1. ordered Si0.125Ge0.875 in P3m1, no. 156: PBEsol lattice parameter a 3.993 Å, lattice constant c 13.05 Å
2. ordered Ga0.4Al0.6 in Immm, no. 71: PBEsol lattice parameter a 2.894 Å, unit-cell parameter b 4.127 Å, lattice constant c 14.04 Å, theoretical density 4.363 g/cm^3, ⟨d_NN⟩ 2.792 Å, shortest interatomic contact 2.792 Å
3. ordered Mg0.5Zn0.5O in Cm, no. 8, Ni dopant on a Zn site (site 1 of 4), 25% Ni: r2SCAN lattice parameter a 21.16 Å, unit-cell parameter b 3.305 Å, lattice constant c 5.593 Å, mean dopant-site bond length (CN = 4) 1.969 Å, volumetric strain based on volume per atom -0.294 %
4. antifluorite magnesium germanide: PBE lattice parameter a 6.420 Å; vs lab value: a = 6.378 Å (300 K)